First-principles data

## trigonal GaAlNAs [P3m1], biaxially strained by +1% in the (0001) plane
PBEsol results
ε_zz (z normal to the (0001) plane): -0.534 %

## rhombohedral K4ZnP2 (potassium zinc phosphide) [R-3m], biaxially strained by +4.5% in the (0001) plane
PBEsol results
a-axis length: 5.828 Å
lattice constant c: 25.55 Å
mass density: 1.880 g/cm3
average distance from each atom to its closest neighbor: 2.832 Å
shortest center-to-vertex distance in the Zn coordination polyhedron: 2.197 Å
maximum first-shell bond length around zinc: 2.197 Å
measured: unstrained K4ZnP2 (R-3m): a = 5.664 Å (single crystal, single-crystal X-ray diffraction)

## monoclinic HfNbCN [C2]
SevenNet-l3i5 (machine-learned potential) results
B_0: 252 GPa

## rocksalt vanadium mononitride [Fm-3m]
PBEsol results
B_0: 345 GPa
measured: VN (B1, Fm-3m): bulk modulus = 268 GPa (film on MgO substrate, may not reflect bulk value)

## trigonal SnSi3C4 [P3m1], biaxially strained by +1% in the (0001) plane
PBEsol results
ε_zz (z normal to the (0001) plane): -0.259 %

## zincblende cadmium telluride, [001] axis strained uniaxially by +0.5%
PBE results
ΔE vs. the undeformed cell: 0.061 meV atom⁻¹
axial stress under uniaxial loading (tensile positive): 0.105 GPa

## tetragonal In2PAs [P-4m2]
PBE results
B_0: 53 GPa

## orthorhombic VWC2 (vanadium tungsten carbide) [Pmm2]
WC results
electronic DOS in a window of about ±0.2 eV centered on the Fermi energy: 0.752 states/eV per atom
average v_F: 2.949 10⁵ m/s

## hexagonal cupric sulfide, [0001] axis strained uniaxially by +2.4%
r2SCAN+D3(BJ) results
mean atomic volume: 17 Å³ per atom
measured: unstrained CuS (P63/mmc): volume = 16.97 Å³/atom (diffraction)

## ilmenite-type LiTaO3 [R-3]
SevenNet-0 (machine-learned potential) results
mean atomic volume: 12 Å³ per atom
measured: LiTaO3 (R3c): volume = 10.57 Å³/atom (293 K, diffraction)

## tetragonal GeSi5N8 [I-4], biaxially strained by +2.25% in the (100) plane
PBE results
lattice constant c: 6.733 Å
mass density: 3.756 g/cm3
average distance from each atom to its closest neighbor: 1.768 Å
shortest center-to-vertex distance in the Si coordination polyhedron: 1.749 Å
maximum first-shell bond length around silicon: 1.792 Å
ε_zz (z normal to the (100) plane): -2.244 %

## Mg2CdSbCl3 [P4/mmm], on the lattice of Mg2CdAsCl3
PET-OMAD-S (machine-learned potential) results
elastic stiffness constant C44: 24.04 GPa

## rhombohedral Hf5AlSiC3 [R3m]
PBEsol results
a-axis length: 3.257 Å
lattice constant c: 49.21 Å
mass density: 10.84 g/cm3
average distance from each atom to its closest neighbor: 2.376 Å
shortest center-to-vertex distance in the Al coordination polyhedron: 2.982 Å
maximum first-shell bond length around aluminum: 3.257 Å

## rhombohedral Zn2SnGeO6 [R3], (0001) plane strained biaxially by +2.25%, remaining dimensions unchanged
HSE06@PBE results
calculated VBM–CBM gap: 3.3 eV

## cubic SrZrO3 [Pm-3m]
B3LYP results
calculated lowest direct bandgap: 5.598 eV

## orthorhombic InGaTeSe [Ima2], [100] axis strained uniaxially by +2%
r²SCAN results
ΔE vs. the undeformed cell: 2.200 meV atom⁻¹
axial stress under uniaxial loading (tensile positive): 1.241 GPa

## rhombohedral Mn-Fe-Co-Ni compound MnFeCo3Ni3 [R-3m], biaxially strained by +0.8% in the (0001) plane
r²SCAN results
net spin moment: 1.7 μB/atom

## Pb2ZrSiO6 [P4mm]
PBEsol results
heat of formation: -2.2 eV atom⁻¹

## orthorhombic CdZnGe4O10 [Amm2], biaxially strained by -1.6% in the (001) plane
PBEsol results
remark: doubtful
m_h* (harmonic average over directions): 1.266 m₀

## BiSbIBr5, free-standing 2D crystal, in-plane ε_xx = ε_yy = +2.25%
HSE06@PBE results
calculated VBM–CBM gap: 3.1 eV

## delafossite cuprous chromite
rigid-ion Morse (force field) results
remark: not the ground state
mean atomic volume: 11 Å³ per atom
measured: volume = 10.91 Å³/atom (diffraction)

## tetragonal YScN2 (yttrium scandium nitride) [P4/mmm], [110] axis strained uniaxially by +1.6%
PBE0 results
calculated VBM–CBM gap: 1.7 eV

## MgSnZn2O4 [P-42m], at 8 GPa
PBE results
remark: without LO-TO splitting
top zone-centre optical mode: 504 cm^-1

## orthorhombic Dy4Co13C4 (dysprosium cobalt carbide) [Cmmm]
PBE results
heat of formation: -0.2 eV atom⁻¹